{"compound": "rock-salt TiC", "system": "uniaxial [111] strain of +2%, laterally clamped", "method": "MEAM (force field)", "remark": "without LO-TO splitting", "highest phonon wavenumber at q = 0 (without LO–TO splitting) [cm⁻¹]": 700}
{"compound": "MoVS2Se2", "space_group": "P3m1", "system": "under 2 GPa", "method": "r2SCAN+D3(BJ)", "remark": "without LO-TO splitting", "highest phonon wavenumber at q = 0 (without LO–TO splitting) [cm⁻¹]": 443}
{"compound": "Ag2Cu", "space_group": "I4/mmm", "method": "HSE12s", "remark": "without LO-TO splitting", "highest phonon wavenumber at q = 0 (without LO–TO splitting) [cm⁻¹]": 165}
{"compound": "ordered NbW0.5Mo0.5", "space_group": "Fm-3m", "method": "HSE06", "remark": "without LO-TO splitting", "highest phonon wavenumber at q = 0 (without LO–TO splitting) [cm⁻¹]": 252}
{"compound": "Hf2PtS6", "space_group": "P-3m1", "method": "rVV10", "remark": "without LO-TO splitting", "highest phonon wavenumber at q = 0 (without LO–TO splitting) [cm⁻¹]": 323}
{"compound": "Co2Si", "space_group": "Fm-3m", "system": "under biaxial strain of -1% in the (001) plane", "method": "HSE06", "remark": "doubtful; without LO-TO splitting", "highest phonon wavenumber at q = 0 (without LO–TO splitting) [cm⁻¹]": 440}
{"compound": "Cu2GaBiO6", "space_group": "R3", "method": "r²SCAN", "remark": "without LO-TO splitting", "highest phonon wavenumber at q = 0 (without LO–TO splitting) [cm⁻¹]": 525}
{"compound": "TiVMo2O6", "space_group": "R3", "system": "+2.4% biaxial strain in the (0001) plane", "method": "GGA-PBEsol", "remark": "doubtful: it relaxed to a cell whose proportions differ from the given one's by over 8%; without LO-TO splitting", "highest phonon wavenumber at q = 0 (without LO–TO splitting) [cm⁻¹]": 600}
{"compound": "hexagonal VB2", "system": "uniaxial [0001] strain of +1.5%", "method": "r²SCAN", "remark": "without LO-TO splitting", "highest phonon wavenumber at q = 0 (without LO–TO splitting) [cm⁻¹]": 944}
{"compound": "Ga2SbTe4", "space_group": "I4/m", "method": "GAM", "remark": "without LO-TO splitting", "highest phonon wavenumber at q = 0 (without LO–TO splitting) [cm⁻¹]": 202}
{"compound": "PdAuIn2", "space_group": "P4/mmm", "system": "under 10 GPa", "method": "r²SCAN", "remark": "without LO-TO splitting", "highest phonon wavenumber at q = 0 (without LO–TO splitting) [cm⁻¹]": 174}
{"compound": "Sr2Ca2Pb2P2BiSb", "space_group": "Cm", "method": "PET-OMAD-S (machine-learned potential)", "remark": "without LO-TO splitting", "highest phonon wavenumber at q = 0 (without LO–TO splitting) [cm⁻¹]": 250}
{"compound": "Zr3STe3Se2", "space_group": "P1", "method": "rVV10", "remark": "without LO-TO splitting", "highest phonon wavenumber at q = 0 (without LO–TO splitting) [cm⁻¹]": 273}
{"compound": "AgNCO", "space_group": "P21/m", "method": "HSE06+D3", "remark": "without LO-TO splitting", "highest phonon wavenumber at q = 0 (without LO–TO splitting) [cm⁻¹]": 2305, "experiment": "highest zone-centre phonon = 2152 cm⁻¹ (powder, FT-IR absorption)"}
{"compound": "AgInAu2Sn2", "space_group": "R3m", "method": "MACE-MPA-0 (machine-learned potential)", "remark": "without LO-TO splitting", "highest phonon wavenumber at q = 0 (without LO–TO splitting) [cm⁻¹]": 130}
{"compound": "Hf4C2SbP", "space_group": "P-6m2", "method": "HSE06", "remark": "without LO-TO splitting", "highest phonon wavenumber at q = 0 (without LO–TO splitting) [cm⁻¹]": 555}